First-principles data

## RbHg₂ in Imma, orthorhombic
r2SCAN results
spin polarisation of the current, negative for the minority spin: 0.0 %

## Rb₄Au₃Se₃Br in P6̄m2, hexagonal
r2SCAN+rVV10, an upper bound results
depth of the polar well: 0.0 meV per atom
barrier to reversing the polarisation: 0.0 meV per atom

## HoHg in Pm-3m
a learned potential, quasi-harmonic to first order, on a structure that the potential relaxed and DFT didn't results
mean linear thermal expansion at 300 K by a learned potential: 12.1 10⁻⁶/K
mean linear thermal expansion from 300 to 1000 K by a learned potential: 12.2 10⁻⁶/K
mean Grüneisen parameter at 300 K by a learned potential: 1.63
thermal pressure coefficient at 300 K by a learned potential: 2.75 MPa/K
thermal expansion along a at 300 K by a learned potential: 12.1 10⁻⁶/K
thermal expansion along b at 300 K by a learned potential: 12.1 10⁻⁶/K

## TiSi in Cmcm
PBEsol results
logarithmic mean energy of the phonons that couple: 29.2 meV
product of λ and the phonons' mean square energy: 162 meV²

## BiGaCl₆ in P1, triclinic
r2SCAN+rVV10 results
energy of formation: -1.28 eV per atom

## CuCrSe₂ in R3m, rhombohedral
r2SCAN results
mean electron mass: 2.46 electron masses

## Li₂Be(CN₂)₂ in I4̄2d, tetragonal
r2SCAN results
electronic permittivity by r2SCAN: 2.67

## fluorite-type ScH₂
PBEsol, at 300 K with vibrations results
volume at 300 K with vibrations by PBEsol: 9.10 Å³ per atom
measured: volume 9.12 Å³/atom (diffraction)